CsLaFeZr6Cl18 (P-31c): calculated and measured properties

Volume
- calculated, r2SCAN+rVV10: 27 Å³/atom
- experiment: 27.32 Å³/atom (diffraction)